Within vdW-DF-cx, the (100) surface of monoclinic AlNbO4 (C2/m) (5.8 Å film) (remark: doubtful: it includes the strain energy of another functional's geometry) is found to have a surface energy per unit area of 0.91 J/m2.
Within PBEsol, the (11-20) surface of Sr2PH (P3m1) (4.4 Å film) is found to have an ionization potential (IP) of 3.23 eV.
Within MACE-MPA-0 (machine-learned potential), A15 Nb$_3$Ga (Pm$\bar{3}$n) is found to have an E$_{form}$ of -0.21 eV per atom.
Within PBE, neutral interstitial Mo (Mo$_{\mathrm{i}}$) in WMoO$_6$ (P4mm) ((001)-oriented, in-plane biaxial strain of -1.5%, supercell size 32 atoms) is found to have a largest host-atom relaxation distance of 0.534 Å.
A Hg atom occupying a Na lattice site (Hg$_{\mathrm{Na}}$) in nitratine (NaNO$_3$) (R$\bar{3}$c) (1 in every 8 substituted) was studied in SCAN, where its total spin moment m$_s$ of the cell equals 1 μ_B and its highest spin moment of any atom equals 0.429 μ_B.
Within PBEsol, a (010)-oriented surface of SnGeO$_4$ (Cmmm) (film thickness 6.6 Å) is found to have a calculated direct band gap of 1.374 eV.
Within TPSS, TaTiMo$_{10}$ (I4/mmm) (remark: doubtful: it includes the strain energy of another functional's geometry) is found to have a mixing enthalpy with respect to P4/mmm TiMo$_5$ and P4/mmm TaMo$_5$ of -4.403 meV atom⁻¹.
Within PBE+D3(BJ), YNbSe4 (P2/m) is found to have a DOS within ~0.2 eV of E$_F$ of 0.185 states/eV per atom.
Within PBE, a neutral Mg monovacancy (next to 1 Al, 1 Bi and 10 Mg) in Mg14AlBi (P-6m2, #187) (32 atoms per supercell) is found to have a DOS within ~0.4 eV of E$_F$ of 0.449 states/eV per atom.
Within PBEsol, LaScO$_3$ (P2$_1$/m) is found to have an E$_{form}$ of -3.56 eV per atom.
TiRuV$_2$O$_6$ (R3) was studied in PET-OMat-S (machine-learned potential) (remark: doubtful: the cell and its end members may not have kept one structure), where its mixing enthalpy with respect to R3c TiVO$_3$ and R3c RuVO$_3$ equals 2.081 meV atom⁻¹.
The (110) surface of cubic BAs (F-43m) (15.2 Å film) was studied in LAK, where its ionization potential (IP) equals 5.37 eV.
The (0001) surface of Al2Cu (P-3m1) (6.2 Å film) was studied in PBEsol (remark: doubtful: it includes the strain energy of another functional's geometry), where its surface energy per unit area equals 1.33 J/m2.
A Cl atom occupying a C lattice site (Cl$_{\mathrm{C}}$) in Ti$_4$C$_3$N (Pm$\bar{3}$m) (1 in every 12 substituted) was studied in PET-OMAD-S (machine-learned potential), where its energy of substitution equals 0.75 eV.
Within RPBE, a (110)-oriented surface of Mn$_2$CdSi (P4/mmm) (film thickness 5.8 Å) (remark: doubtful: it includes the strain energy of another functional's geometry) is found to have a surface energy per unit area of 1.08 J/m2.
Within PBEsol, a (100)-oriented surface of güggenite (MgCu$_2$O$_3$) (film thickness 8.0 Å) is found to have a calculated energy band gap of 0.18 eV. In the lab, bulk MgCu2O3 (Pmmn) shows a band gap of 1.0 eV.
A neutral Ge vacancy defect (Vac$_{\mathrm{Ge}}$) (next to 1 Si and 3 Sn) in SnSiGe$_2$ (R3m) (relative to the pure elements, supercell of 28 atoms) was studied in PBE (remark: doubtful: it includes the strain energy of another functional's geometry), where its E$_f$ equals 0.70 eV.
Within r2SCAN, a (11$\bar{2}$0)-oriented surface of MgZnO$_2$ (P3m1) (film thickness 8.2 Å) is found to have a CBM depth below vacuum of 3.19 eV.
Within revPBE, the (010) surface of LaAu (Cmcm) (22.7 Å film) is found to have a DOS within ~0.2 eV of E$_F$ of 0.948 states/eV per atom.
Within PET-OMat-S+D3(BJ) (machine-learned potential), CaMg$_2$Bi$_2$ (P$\bar{3}$m1) is found to have a cell volume per atom of 29.3 Å^3/atom. Experimentally, CaMg2Bi2 (P-3m1) has a volume of 29.57 Å³/atom (173 K, diffraction).
Within optB88-vdW, a nanosheet of MoSeTe (P3m1) (1L) (remark: doubtful) is found to have an ionization potential (IP) of 5.74 eV.
Within rev-vdW-DF2, a nanosheet of PbSe (Cmcm) (3-layer) is found to have a calculated direct band gap of 0.975 eV. In the lab, bulk PbSe (rocksalt, Fm-3m) shows a smallest direct gap of 0.29 eV (300 K, direct).
Within PBE, a neutral N vacancy defect (Vac$_{\mathrm{N}}$) (site 3 of 4) in InGa$_3$N$_4$ (Pm) (32 atoms/cell) is found to have an average outward breathing displacement of the defect's nearest neighbours of -0.013 Å and a largest host-atom relaxation distance of 0.369 Å.
Within rVV10, a nanosheet of GeBi$_2$Te$_4$ (R$\bar{3}$m) (2-layer) is found to have a calculated energy band gap of 0.62 eV. In the lab, bulk GeBi2Te4 (trigonal, R-3m) shows a band gap of 0.19 eV.
Within PBE, Al$_3$GaP$_4$ (P$\bar{4}$3m) is found to have a calculated energy band gap of 1.67 eV.
A nanosheet of Bi$_4$S$_3$Se$_3$ (C2/m) (2-layer) was studied in PBE+D3(BJ), where its CBM depth below vacuum equals 5.17 eV.
Within r2SCAN, Y$_2$In$_2$AlGa$_3$O$_{12}$ (R3) is found to have a m$_e$* of 0.32 mₑ.
Within PBE, a nanosheet of CdZnCl$_4$ is found to have a CBM depth below vacuum of 3.88 eV.
Within PET-OMAD-S (machine-learned potential), a (11$\bar{2}$0)-oriented surface of CdSnP$_2$ (R3m) (film thickness 4.2 Å) is found to have a surface energy per unit area of 0.50 J/m2.
Within PBE, a neutral Mo vacancy in TaWMo2 (Fm-3m) (32-atom cell) is found to have a DOS within ~0.4 eV of E$_F$ of 0.576 states/eV per atom.
NiAl (R-3m) was studied in PBE, where its DOS within ~0.4 eV of E$_F$ equals 0.432 states/eV per atom.
Within PBE, PdSe (P6$_3$/mmc) is found to have a DOS within ~0.4 eV of E$_F$ of 0.534 states/eV per atom.